DFT results

With SevenNet-0 (machine-learned potential), we obtain for ZnCu2SnTe3Se (Cm, No. 8) a cell volume per atom of 28.1 Å³ per atom.

Calculations on ScNaSSe (R3m, No. 160) with RPA@r2SCAN yield a ΔH_f of -1.86 eV per atom.

With r2SCAN+rVV10, we obtain for HfNiGa (I4mm, No. 107) a cell volume per atom of 15.0 Å³ per atom.

With r2SCAN+rVV10, we obtain for W2CrSe4Te2 (P3m1, No. 156) (under uniaxial strain of -2.4% in the [0001] direction) (remark: not the ground state; doubtful) a unit cell dimension a of 3.350 Å, a unit-cell parameter c of 20.26 Å, a ρ_calc of 8.351 g/cc, an average nearest-neighbour interatomic distance of 2.556 Å, a d_min(Se–first shell) of 2.539 Å and a maximum distance from Se to its first-shell neighbors of 2.540 Å.

With DFT (PBEsol), we obtain for Cd3Zn3Se2Te4 (Cm, No. 8) a ΔH_f of -0.43 eV per atom.

With r2SCAN+rVV10, we obtain for rubidium tellurate (Rb2TeO4) (I4/mmm, No. 139) (remark: doubtful: it includes the strain energy of another functional's geometry) a ΔH_f of -1.61 eV per atom.

Calculations on Zn3HgSSeTe2 (Cm, No. 8) with DFT (PBEsol) yield a hole conductivity effective mass (directional harmonic mean) of 0.113 m_e, a modulus of rigidity (Hill average) of 22.75 GPa, a polycrystalline Young's modulus (Hill) of 60.07 GPa, a maximum phonon frequency at Γ (simulation cell) of 289.3 cm^-1, a ΔE_mix vs. I-42m Hg4SSeTe2 and I-42m Zn4SSeTe2 of 4.984 meV/atom and a Poisson's ratio (Hill) of 0.321.

Calculations on Rb2AsBr5 (I4mm, No. 107) with DFT (r2SCAN) yield a cell volume per atom of 37.0 Å³ per atom.

Calculations on CaVZnF6 (P312, No. 149) with DFT (PBEsol) yield an electron effective mass of 0.73 m_e.

With WC, we obtain for BaSrCa2O2Te2 (P3m1) a computed band gap E_g of 1.76 eV.

With DFT (r2SCAN), we obtain for ScSn3C3N (Pm, No. 6) (using the GaSn3C3N cell parameters) (remark: without LO-TO splitting) a highest-frequency Γ mode without LO–TO splitting of 706 cm^-1.

Calculations on GaVO4 (I-4) with PET-OMAD-S (machine-learned potential) (remark: without LO-TO splitting) yield a highest-frequency Γ mode without LO–TO splitting of 978 cm^-1.

With BEEF-vdW, we obtain for Hg3Zn2Te5 (I-4m2) (-1.2% uniaxial strain along [001]) a computed band gap E_g of 0.00 eV.

With DFT (PBEsol), we obtain for HfZrCN (Pmma, No. 51) a Debye temperature Θ_D from the average sound velocity of 552.1 K.

With hybrid DFT (HSE06), we obtain for BaIn2O4 (I41/amd) (remark: without LO-TO splitting) a highest-frequency Γ mode without LO–TO splitting of 605 cm^-1.

With DFT (LDA), we obtain for LaOsH6 (R-3m) a computed band gap E_g of 0.00 eV.

With r2SCAN+SOC, we obtain for Pb3Hg2SSe4 (R3m, No. 160) a cell volume per atom of 34.1 Å³ per atom.

With PET-OMat-S (machine-learned potential), we obtain for In2Al3N5 (R-3m, No. 166) a mean κ_lat (T = 300 K) of 7.792 W/m·K, a lattice thermal conductivity perpendicular to the c axis at 300 K of 8.726 W/m·K, a c-axis phonon thermal conductivity κ_ph at T = 300 K of 5.923 W/m·K and a mean phonon thermal conductivity κ_ph at 300 K, excluding phonon-isotope scattering of 7.798 W/m·K.

With DFT (PBEsol), we obtain for La2GeTiO6 (R-3) (remark: without LO-TO splitting) a highest-frequency Γ mode without LO–TO splitting of 626 cm^-1.

With DFT (PBEsol), we obtain for KZn2AlS4 (I-42m, No. 121) a ΔH_f of -0.92 eV per atom.

Calculations on CrMo3Ru2 (R-3m, No. 166) (+2.4% (11-20) biaxial strain) with TM yield a computed band gap E_g of 0.00 eV.

With DFT (r2SCAN), we obtain for BaGa (R-3m, No. 166) (under uniaxial strain of +1.5% in the [11-20] direction) a strain energy per atom of 1.295 meV/atom and a uniaxial stress (tension positive) of 0.748 GPa.

With PET-OMat-S (machine-learned potential), we obtain for anti-ReO3 copper nitride (+2.25% (001) biaxial strain) a cell volume per atom of 14.3 Å³ per atom. Measurements on unstrained Cu3N (Pm-3m) find a volume of 13.87 Å³/atom (diffraction).

With DFT (PBEsol), we obtain for YNi4Si (Cmmm) a cell volume per atom of 13.1 Å³ per atom.